DFT results

1. periclase (magnesium oxide): revTPSS volume per atom 9.4 Å^3/atom [measured: volume = 9.35 Å³/atom (300 K, diffraction)]
2. SnGe (space group P3m1), neutral Ge vacancy (site 2 of 3), 24-atom cell: r²SCAN (remark: doubtful) density of states within about 0.4 eV of the Fermi energy 0.291 states/eV per atom